Rb2TeO2F4 (C2/m), (110) surface, 15.6 Å film / r2SCAN+D4 / electron affinity (EA): 1.99 eV
Au$_2$AgZn (P4/mmm) / DFT-PBEsol / bulk modulus B$_0$: 143 GPa
La$_2$Ni$_3$ (Cmce), (110) surface plane, 8.8 Å film / vdW-DF / density of states within about 0.2 eV of the Fermi energy: 1.004 states/eV per atom
CdZn$_5$S$_5$Se (Cm), neutral V$_{S}$ (site 5 of 5), 36-atom cell / DFT-r2SCAN / computed largest E$_g$ near the Fermi energy: 1.980 eV / computed ε(lowest unoccupied) − ε(highest occupied): 1.980 eV
K3ScCl6 (R-3), Ti substituting for Sc, 1 in 4 / DFT (LDA) / computed ε(lowest unoccupied) − ε(highest occupied): 0.000 eV
Zr$_5$NbC$_5$ (C2/m) / DFT-HSE06 / density of states within about 0.4 eV of the Fermi energy: 0.262 states/eV per atom
rock-salt MgSe / DFT-PBEsol / cell volume per atom: 20.2 Å^3/atom
TiNbFe$_4$ (F$\bar{4}$3m) / mBEEF (remark: doubtful) / density of states within about 0.4 eV of the Fermi energy: 0.897 states/eV per atom / spin polarisation in the vicinity of the Fermi level: -22.63 % / maximum local spin moment: 2.284 Bohr magnetons
ordered In$_{0.5}$Al$_{0.5}$S (Ima2), (010) surface plane, 9.0 Å film / HISS / ionization potential (IP): 6.25 eV
AsTe$_2$ (P$\bar{3}$m1), (0001) surface plane, 10.9 Å film / DFT-r2SCAN / γ$_{surf}$: 0.27 J m-2
willemite-II Si$_3$N$_4$ (I$\bar{4}$3d), neutral V$_{Si}$, 28-atom cell / r2SCAN+D3(BJ) / cell spin magnetic moment: 4 Bohr magnetons / maximum local spin moment: 0.273 Bohr magnetons
monoclinic wolframite-type CuWO$_4$ / DFT-r2SCAN (remark: not the ground state) / maximum local spin moment: 0.707 Bohr magnetons; vs lab value: CuWO4 (triclinic cuproscheelite, P-1): ordered moment = 0.67 μB (for Cu)
Cd4SSeTe2 (No. 25) / DFT-PBEsol / lattice constant a: 4.411 Å / cell parameter along the b axis: 8.831 Å / cell length c: 6.197 Å
Ni$_6$AgBi (P4/mmm) / WC / density of states within about 0.4 eV of the Fermi energy: 1.453 states/eV per atom / spin polarisation in the vicinity of the Fermi level: -16.92 % / maximum local spin moment: 0.171 Bohr magnetons
A15 Cr, Sb$_{Cr}$ (14-fold site), 1 in 32 / DFT-r2SCAN / density of states within about 0.4 eV of the Fermi energy: 0.758 states/eV per atom
IrP$_2$ (P2$_1$/c), Fe$_{Ir}$, 1 in 12 / r2SCAN+rVV10 / substitutional energy: 1.89 eV
WIr$_2$Ga (P4/mmm), (110) surface plane, 6.0 Å film / DFT-HSE06 / computed bandgap energy: 0.00 eV
HfAuAl (F$\bar{4}$3m), neutral Al$_{Au}$, 48-atom cell, from the pure elements / AM05 (remark: doubtful: it includes the strain energy of another functional's geometry) / defect formation enthalpy ΔH$_f$: 2.77 eV
HfZr$_4$Zn (P4/mmm), (110) surface plane, 8.9 Å film / DFT-r2SCAN / work function φ: 3.96 eV
NaHS (R3m), Sb$_{S}$, 1 in 12 / DFT-r2SCAN / cell spin magnetic moment: 1 Bohr magnetons
HfTiCu$_2$Ge$_4$ (P4mm), neutral Cu$_{Ti}$, 32-atom cell / DFT-r2SCAN / density of states within about 0.4 eV of the Fermi energy: 0.361 states/eV per atom
K$_2$Li$_2$TiSe$_4$ (C222) / DFT (LDA) / computed bandgap energy: 1.71 eV
Cu2CdGeSe3Te (Cm) / r2SCAN+D3(BJ)-ATM / computed largest E$_g$ near the Fermi energy: 0.255 eV / computed ε(lowest unoccupied) − ε(highest occupied): 0.117 eV
C54 TiSi$_2$ / TPSS / computed bandgap energy: 0.00 eV; vs lab value: band gap = 0 eV (face-centred orthorhombic, a metal, no gap)